First-principles data

rock-salt cesium bromide (space group Fm-3m) / GW (G₀W₀@PBE) / calculated band-gap energy 6.98 eV [experiment: CsBr (Pm-3m): band gap = 7.3 eV]
Nb6PbSn (space group Pm-3) / DFT (r2SCAN) / calculated band-gap energy 0.00 eV
2H-SiC (space group P63mc), +3% biaxial strain in the (0001) plane / HSE06@PBE / calculated band-gap energy 3.27 eV [experiment: unstrained SiC (2H, P63mc): band gap = 3.2 eV]
rock-salt YS (space group Fm-3m), +1.6% biaxial strain in the (001) plane, other dimensions held / LDA (VWN) / calculated band-gap energy 0.00 eV [experiment: unstrained YS (Fm-3m): band gap = 0 eV (a metal, no gap)]